Simulation summary

DFT (PBE) run on bcc Fe (Im-3m), (111) surface, 5.6 Å film finished: electron work function = 3.6 eV [experiment: work function 4.81 eV ((111) face)]
DFT (PBEsol) run on SnPbGe2Se2S2 (P1) finished: ΔE_mix vs. Pm SnGe3Se2S2 and Pm SnPb3Se2S2 = 4.975 meV atom⁻¹
DFT (PBE) run on Pd2Ni3 (Immm), (001) surface, 6.8 Å film finished: net magnetization = 0.6 μB per atom
DFT (PBE) run on MoSi2-type Au2Al finished: average DOS within approximately ±0.2 eV of the Fermi level = 0.230 states/eV per atom, mean Fermi velocity ⟨vF⟩ = 11.87 10⁵ m/s
DFT (r2SCAN) run on CaTiO3 (R-3) (remark: doubtful) finished: me* = 2.84 m0
DFT (PBEsol) run on CuAl5 (Cmmm), Li on the Cu site (LiCu), 1-in-6 replacement finished: lattice parameter a = 3.930 angstrom, b lattice parameter = 11.71 angstrom, c-axis length = 4.005 angstrom, mean dopant-site bond length (CN = 12) = 2.789 angstrom, relative change in volume per atom = 0.870 %
DFT (PBEsol) run on fluorite-type PtAl2 (Fm-3m), (111) surface, 10.2 Å film (remark: doubtful) finished: average DOS within approximately ±0.2 eV of the Fermi level = 0.402 states/eV per atom
hybrid DFT (HSE06) run on CaBe2As2 (P-3m1), (11-20) surface, 5.7 Å film finished: calculated band-gap energy = 1.3 eV